Simulation summary

According to rev-vdW-DF2, the tin magnesium oxide SnMgO$_{2}$ (Imma) (+1% biaxial strain in the (001) plane) has an E$_{strain}$ of 1.783 meV/atom and an average in-plane stress (tensile positive) of 1.774 GPa. At the PBE+D3 level, ordered AlTe$_{0.25}$Se$_{0.5}$S$_{0.25}$ (P3m1) shows a conduction-band effective mass of 0.47 m0. According to PBE, HfZr2TiO8 (I-4) (+1% biaxial strain in the (110) plane) has a calculated bandgap of 3.32 eV. According to revTPSS, the strontium scandium niobium selenide Sr$_{4}$ScNbSe$_{8}$ (C2/m) (remark: doubtful: it includes the strain energy of another functional's geometry) has a ΔE$_{f}$ of -1.60 eV atom⁻¹. At the PBE level, vacancy-ordered double perovskite cesium hexachlorostannate (-3% biaxial strain in the (110) plane, other dimensions held) shows an E$_{strain}$ of 4.292 meV/atom and an average in-plane stress (tensile positive) of -0.727 GPa. At the RPBE level, HfSe$_{2}$ (hafnium diselenide) (I$\bar{4}$2d) shows a calculated bandgap of 2.00 eV. Experimentally, HfSe2 (phase not stated) has a band gap of 1.13 eV (indirect, bulk). According to rVV10, the tungsten tantalum sulfide WTaS$_{4}$ (P$\bar{3}$m1) has a stiffness matrix element C44 of 9.53 GPa. At the MACE-MPA-0+D3(BJ) (machine-learned potential) level, the barium lanthanum gallium oxide BaLaGaO$_{4}$ (I4mm) (remark: without LO-TO splitting) shows a highest-frequency Γ mode without LO–TO splitting of 571 cm-1. According to PBE, the titanium niobium vanadium silicide Ti$_{2}$NbVSi$_{4}$ (Pmm2) has an average DOS within approximately ±0.2 eV of the Fermi level of 0.625 states/eV per atom. According to PET-OMat-S (machine-learned potential), Cd2PbGeAs4 (I-4) has a ΔE$_{f}$ of -0.02 eV atom⁻¹. According to PBE, SrAg2Si2 (I4/mmm) (at 1 GPa) has a cell length a of 4.395 Å, a cell length c of 10.48 Å, a ρ of 5.895 g/cm3, a mean NN distance of 2.651 Å, a minimum first-shell distance around Ag of 2.635 Å and a distance from Ag to its farthest first-shell neighbor of 2.635 Å. Measurements on SrAg2Si2 (I4/mmm) at ambient pressure find a = 4.38, c = 10.48 Å. Measurements on SrAg2Si2 (ThCr2Si2 type, I4/mmm) at ambient pressure find a density of 5.94 g/cm³ (X-ray density, X-ray diffraction). At the PBE level, Cr3Si-type Mo$_{3}$Pt shows a cell length a of 5.005 Å, a ρ of 12.79 g/cm3 and a mean NN distance of 2.576 Å. When Mo3Pt (Pm-3n) is measured, a = 4.987 Å. At the r2SCAN level, soda niter (sodium nitrate) shows a conduction-band effective mass of 2.46 m0. According to revTPSS, CoNiGeSi (Pmn2$_{1}$) (on the lattice of PdNiGeSi) has a calculated bandgap of 0.00 eV. At the MACE-MPA-0 (machine-learned potential) level, HgSiBi$_{2}$ (P3m1) shows a Hill-averaged shear modulus G$_{H}$ of 2.69 GPa, a polycrystalline Young's modulus (Hill) of 7.82 GPa, a stiffness matrix element C11 of 29.02 GPa, a stiffness matrix element C12 of 25.40 GPa, a stiffness matrix element C13 of 26.47 GPa and a stiffness matrix element C33 of 42.53 GPa. At the LDA level, ordered Hf$_{0.75}$Zr$_{0.25}$O$_{2}$ (I$\bar{4}$2m) (remark: doubtful: it includes the strain energy of another functional's geometry) shows a ΔE$_{f}$ of -3.94 eV atom⁻¹. According to PBEsol, the barium lead titanium oxide BaPbTi$_{2}$O$_{6}$ (Fm$\bar{3}$m) has a cell length a of 7.906 Å, a ρ of 7.207 g/cm3 and a mean NN distance of 2.140 Å. At the PBE level, MgZnO2 (R3m) (remark: without LO-TO splitting) shows a highest-frequency Γ mode without LO–TO splitting of 528 cm-1. According to RPBE, the indium aluminum arsenide In$_{2}$Al$_{5}$As$_{7}$ (I$\bar{4}$m2) has a hole conductivity effective mass (directional harmonic mean) of 0.209 m0. According to LDA, GaAlAsBi (I2$_{1}$2$_{1}$2$_{1}$) (+2% biaxial strain in the (001) plane, other dimensions held) has an E$_{strain}$ of 7.947 meV/atom and an average in-plane stress (tensile positive) of 2.359 GPa. According to PET-MAD-S 1.6+D3(BJ) (machine-learned potential), BiSbSeTe2 (R3m) (at 1.5 GPa) has a cell volume per atom of 30.5 Å3/atom. According to PBEsol, SnO$_{2}$ (tin dioxide) (Fd$\bar{3}$m) has an average high-frequency dielectric constant of 2.703. Experimentally, SnO2 (rutile, P42/mnm) has an electronic permittivity of 3.92 (low temperature). At the MACE-MPA-0 (machine-learned potential) level, LN-type zinc metastannate shows an energy relative to the P2/c phase of -141.3 meV/atom. According to CHGNet 0.3.0 (machine-learned potential), a 2D form of InSe (indium monoselenide) (+1% uniaxial strain along a shortest lattice vector) has an E$_{strain}$ of 0.190 meV/atom and an in-plane uniaxial stress (+ tensile, − compressive) of 0.101 N/m.